hexagonal Cu6ZnGa (#187) | PET-OMAD-S (machine-learned potential) | volume 11.9 Å3/atom
triclinic TeS (#1), under an applied pressure of 1 GPa | PBEsol | unit-cell parameter a 3.981 Å | lattice parameter b 4.069 Å | lattice parameter c 10.51 Å | mass density 5.329 g/cm^3 | mean nearest-neighbour distance 2.393 Å | longest center-to-vertex distance in the S coordination polyhedron 2.552 Å
orthorhombic SrPdS2O (#63) | rMS-RPBEl (remark: doubtful: it includes the strain energy of another functional's geometry) | E_form -0.89 eV/atom
tetragonal ZrTiPd2Si2 (#115), P-4m2 chemical order, 100% hetero-pairs | WC | calculated electronic band gap 0.73 eV
tetragonal MgLi2PbS4 (#121) | PBEsol+D3(BJ) | volume 21.8 Å3/atom
cubic TiPdNi4 (#216) | PET-OMat-S (machine-learned potential) | isotropic shear modulus μ (Hill approximation) 91.39 GPa | aggregate Young's modulus Y (VRH) 236.0 GPa | elastic modulus C11 297.8 GPa | elastic modulus C12 133.8 GPa | elastic modulus C44 98.28 GPa | Hill-averaged Poisson ratio 0.291
orthorhombic LaTaO4 (#36), uniaxial strain ε = +1.5% along [100] | SevenNet-0+D3(BJ) (machine-learned potential) | E_strained − E_unstrained 2.736 meV per atom | σ (uniaxial, tension positive) 4.260 GPa
monoclinic C4H10Se (#4) | HSE06+D3(BJ) | conduction-band effective mass 1.05 m0
MgLi2SiS4 (P1) | B3LYP | calculated electronic band gap 3.85 eV
PbGeSi3 (C2/m) | MACE-MPA-0 (machine-learned potential) | E_form 0.18 eV/atom
metacinnabar (HgS) | ωB97X | calculated electronic band gap 4.57 eV [observed: HgS (F-43m): optical gap 0.54 eV (film, absorption edge from transmission and reflection)]
monoclinic FeV2S6 (#12) | r²SCAN+D3(BJ) (remark: doubtful: it includes the strain energy of another functional's geometry) | E_form -0.85 eV/atom
21R-SiC, applied [1-100]–[0001] shear of +6.75% | r2SCAN (remark: doubtful) | conduction-band effective mass 0.45 m0 [observed: unstrained SiC (α, P63mc): electron mass 0.6 m_e (averaged effective mass)]
Ba2MnPtN (P4/mmm), at 4 GPa | r²SCAN+rVV10 (remark: doubtful: differences from other cells or methods may come from unequal k-meshes, smearings or other settings) | max. atomic spin moment ms 3.269 μ_B
tetragonal SrCu2GeS4 (#121) | HSE06 | calculated direct band gap 2.114 eV | median optical transition energy 6.990 eV
Bi3SbS2Te4 (R3m), -1.2% biaxial strain in the (0001) plane | rev-vdW-DF2 | volume 30.7 Å3/atom
rhombohedral ordered GaSe0.5S0.5 (#160), (0001)-plane biaxial strain: +2% | r²SCAN+D3(BJ) | volume 23.6 Å3/atom
MgCdZn2S4 (I-4m2) | HSE06 | calculated electronic band gap 1.01 eV
cubic RhCo3O (#221) | LDA (remark: doubtful: it includes the strain energy of another functional's geometry) | E_form -0.14 eV/atom
tetragonal BaCaMnO4 (#107), uniaxial strain ε = +1% along [001] | HSE06 | max. atomic spin moment ms 2.704 μ_B
tetragonal Co2Ti3Al3 (#123) | r2SCAN | lowest zone-center optical phonon frequency (negative if imaginary) 98.34 1/cm
triclinic Zr4Pt2NiPd (#1), P1 chemical order, 56% hetero-pairs | r2SCAN | volume 18.5 Å3/atom
monoclinic TiS3 (#11), applied [010]–[001] shear of +3% | r²SCAN50 | calculated electronic band gap 3.51 eV [observed: unstrained TiS3 (P21/m): band gap 1.07 eV (optical absorption)]
orthorhombic NiPdSn8 (#21) | PET-OMat-S (machine-learned potential) | volume 24.3 Å3/atom
tetragonal Rb2MgMnF6 (#123), (001)-plane biaxial strain: +1% | HSE06 (remark: not the ground state) | max. atomic spin moment ms 4.653 μ_B | E_strained − E_unstrained 0.878 meV per atom | average in-plane normal stress (+ tensile, − compressive) 1.251 GPa
trigonal SrNiSeO6 (#149) | MACE-MPA-0+D3(BJ) (machine-learned potential) (remark: without LO-TO splitting) | highest phonon wavenumber at q = 0 (without LO–TO splitting) 649 1/cm
monoclinic La6Sb3PSe2 (#12) | r2SCAN | average DOS within approximately ±0.4 eV of the Fermi level 0.354 states/eV per atom | isotropic shear modulus μ (Hill approximation) 36.29 GPa | aggregate Young's modulus Y (VRH) 91.37 GPa | Hill-averaged Poisson ratio 0.259 | isotropic aggregate VP 4.292 km/s | speed of sound (shear waves, polycrystal) 2.447 km/s
orthorhombic C8H10 (#61), (100)-plane biaxial strain: -4.5% | rVV10 | E_strained − E_unstrained 1.542 meV per atom | average in-plane normal stress (+ tensile, − compressive) -0.639 GPa
Cr3Si-type Mo3Pt, (001)-plane biaxial strain: -1% | MEAM (force field) | E_strained − E_unstrained 5.607 meV per atom | average in-plane normal stress (+ tensile, − compressive) -6.290 GPa
Mo2Ag3Co3 (Amm2) | PET-OMat-S (machine-learned potential) | volume 14.8 Å3/atom
Cr3FeS4 (I-42m) | optB88-vdW+SOC (remark: doubtful) | average DOS within approximately ±0.2 eV of the Fermi level 0.721 states/eV per atom | max. atomic spin moment ms 3.139 μ_B | maximum magnitude of the site-projected orbital moment 0.067 μ_B
tetragonal UCuP2 (#139) | PET-OMat-S (machine-learned potential) | volume 16.4 Å3/atom